HSE06 hybrid DFT gives NbRhSn [F-43m] a theoretical E_gap of 1.3 eV.

vdW-DF-cx predicts that bismuth trisulfide [R-3m] has a theoretical E_gap of 0.6 eV. As measured, Bi2S3 (Pnma) has a band gap of 1.3 eV (direct).

HSE06 hybrid DFT gives gadolinium oxide hydroxide [P2_1/m] a theoretical E_gap of 5.5 eV.

HSE06 hybrid DFT predicts that Cs2K2Ni3F10 [I4/mmm] has a theoretical E_gap of 6.2 eV.

GW (G0W0@r2SCAN) gives Mo2Te3Se [P-6m2] (start: r²SCAN) a theoretical E_gap of 0.6 eV.

HSEsol gives KMg15Zn15GaTe32 [P1] a theoretical E_gap of 2.0 eV.

HSE06 hybrid DFT predicts that Sc2GeTe4 [C2/m] has a theoretical E_gap of 0.8 eV.

HSE06 hybrid DFT predicts that yttrium orthotantalate [I4_1/amd] has a theoretical E_gap of 6.0 eV. Measurements on YTaO4 (phase not stated) find an optical gap of 5.0 eV (luminescence excitation spectrum).

r2SCAN+D4 predicts that Sc2ZrC2Bi2 [R3m] has a theoretical E_gap of 0.0 eV.

r2SCAN+rVV10 gives SrRhZn [P4/nmm] a theoretical E_gap of 0.0 eV.

r2SCAN meta-GGA predicts that LuY4Co4Al3 [Pm] has a theoretical E_gap of 0.0 eV.

HSE06 hybrid DFT gives KSnCl3 [P212121] a theoretical E_gap of 4.1 eV.

B3LYP predicts that LiCu15InB15S32 [P1] has a theoretical E_gap of 2.6 eV.

HSE06 hybrid DFT predicts that MgAs2 [I4_122] has a theoretical E_gap of 1.5 eV.

HSE06 hybrid DFT predicts that Si6C6H7 [Cm] has a theoretical E_gap of 4.3 eV.

HSE06 hybrid DFT predicts that Y7Ta9O33 [Cm] has a theoretical E_gap of 4.7 eV.

HSE06 hybrid DFT predicts that KBa3ZnTa3N8 [P21/c] has a theoretical E_gap of 3.2 eV.

HSEsol gives Al31Sn2Sb15As16 [P1] a theoretical E_gap of 1.4 eV.

r2SCANh predicts that Ca16La7BeSb8O48 [P1] has a theoretical E_gap of 1.4 eV.

HSE06 hybrid DFT gives Cu2SiSe3 [Cmc2_1] a theoretical E_gap of 1.8 eV.

HSE06 hybrid DFT predicts that holmium oxide chloride [P4/nmm] (remark: 4f levels left out) has a theoretical E_gap of 6.5 eV.

HSE06 hybrid DFT gives Ca3PbSn4O12 [Pm] a theoretical E_gap of 3.0 eV.

GW (G0W0@r2SCAN) gives defect chalcopyrite cadmium aluminum sulfide [I-4] a theoretical E_gap of 4.7 eV. Experiment gives it a band gap of 4.2 eV (tetragonal, approximate).

HSE06 hybrid DFT predicts that Cd2Be2TeSe3 [C2] has a theoretical E_gap of 2.5 eV.

r2SCANh gives Sr7Cu16SnO24 [Pmm2] a theoretical E_gap of 1.9 eV.

HSE06 hybrid DFT gives KSiON [P212121] a theoretical E_gap of 4.6 eV.

HSE06+D3 predicts that Cs2MgGeTe2Se2 [C2] has a theoretical E_gap of 2.5 eV.

HSE06 hybrid DFT gives Y4In2Se7 [C2/m] a theoretical E_gap of 1.2 eV.

HSE06 hybrid DFT gives beta-tellurium(IV) oxide [Pbca] a theoretical E_gap of 3.4 eV. When TeO2 (Pbca) is measured, the optical gap is 3.7 eV (optical absorption).

HSE06 hybrid DFT gives Rb2CuZn2Ga2AlS8 [Cc] a theoretical E_gap of 3.1 eV.

HSE06 hybrid DFT predicts that Cu2SiTe2Se [Cmc21] has a theoretical E_gap of 1.0 eV.

HSE06 hybrid DFT gives Mg4ZnO5 [R-3m] a theoretical E_gap of 5.3 eV.